When As2O5 (P212121) is measured, the volume is 12.07 Å³/atom (diffraction). With r2SCAN+rVV10, we obtain for monoclinic arsenic pentoxide (As2O5) (P2_1/c) an average volume per atom of 11.1 Å³/atom.